DFT results

Calculations on CuIn2 in P4/nmm with r²SCAN yield a Drude ħω_p (rms average over x, y and z) of 8.168 eV, an ωp (basal plane) of 8.489 eV, a c-axis Drude plasma frequency of 7.485 eV, a direction-averaged ρλ of 9.834 10⁻¹⁶ Ω m², a basal-plane resistivity scaling figure of merit (ρ0λ) of 9.130 10⁻¹⁶ Ω m² and a ρ × λ parallel to the c axis of 11.63 10⁻¹⁶ Ω m².
Calculations on NiCuCaP2 in I-4m2 with r²SCAN yield a formation energy from the elements of -0.80 eV/atom.
Calculations on Al5InP3Sb3 in P3m1 with PET-MAD-S 1.6 (machine-learned potential) yield an elastic modulus C44 of 28.89 GPa, a ν_VRH of 0.283, a Vickers hardness (empirical model) of 4.670 GPa, a polycrystalline longitudinal sound velocity of 5.162 km s⁻¹, a vt (polycrystal) of 2.841 km s⁻¹ and an elastic-constant Debye temperature TD of 320.0 K.
Calculations on SnCoCdSe4 in I-4 with r²SCAN0 (remark: not the ground state) yield a magnetic moment of 0.43 μB per atom.
With r²SCAN+D3(BJ), we obtain for Ga3AsSe3Te3 in R3m a formation energy from the elements of -0.29 eV/atom.
With BEEF-vdW, we obtain for In2ZnTi2Zr in I4/mmm a DOS near EF (about ±0.4 eV) of 0.937 states/eV per atom and an excess enthalpy over a mechanical mixture of P4/mmm Zr3ZnIn2 and P4/mmm Ti3ZnIn2 of 7.740 meV per atom.
Calculations on SnAgSc in Amm2 with r²SCAN yield a DOS near EF (about ±0.4 eV) of 0.545 states/eV per atom and a highest Γ-point phonon frequency of the simulation cell of 221.3 cm⁻¹.
With MACE-MPA-0 (machine-learned potential), we obtain for KCsTe in R-3m a G_Hill of 4.25 GPa, a Young's modulus E in the Hill approximation of 11.33 GPa, an elastic modulus C11 of 16.32 GPa, an elastic modulus C12 of 8.07 GPa, an elastic modulus C13 of 8.95 GPa and an elastic modulus C33 of 16.92 GPa.
With HSE06+D3(BJ), we obtain for SNF in P-42_1c (at p = 2 GPa) a calculated energy gap of 4.77 eV.
With GGA-PBEsol, we obtain for AlCuCoTi in Pmmm a DOS near EF (about ±0.2 eV) of 0.784 states/eV per atom, an average electron speed at the Fermi level of 3.304 10⁵ m/s, a G_Hill of 68.04 GPa, a Young's modulus E in the Hill approximation of 179.9 GPa, a Drude ħω_p (rms average over x, y and z) of 4.793 eV and a direction-averaged ρλ of 8.405 10⁻¹⁶ Ω m².
Calculations on Ga5P2Sb3 in R3m with GGA-PBEsol (remark: doubtful) yield a lattice contribution to the c-axis thermal conductivity at 300 K of 11.23 W/m·K.
Calculations on Ga4Re3MnSi4 in I4mm with r²SCAN+rVV10 (remark: doubtful: it includes the strain energy of another functional's geometry) yield an excess enthalpy over a mechanical mixture of P4/nmm ReGaSi and P4/nmm MnGaSi of 17.07 meV per atom.
Calculations on Cd2YPO6 in R-3 with MGGAC yield an electron effective mass of 0.35 mₑ.
Calculations on CaMg2N2 in P-3m1 (-2.25% uniaxial strain along [0001]) with GGA-PBEsol yield a calculated energy gap of 2.20 eV. As measured, unstrained CaMg2N2 (trigonal P-3m1) has a band gap of 3.2 eV (powder, 300 K, diffuse reflectance).
With GGA-PBEsol, we obtain for Ag2BeI4 in I-42m an electron effective mass of 0.23 mₑ.
With vdW-DF-cx, we obtain for Zr2S in P-3m1 a DOS near EF (about ±0.2 eV) of 0.456 states/eV per atom and an average electron speed at the Fermi level of 3.447 10⁵ m/s.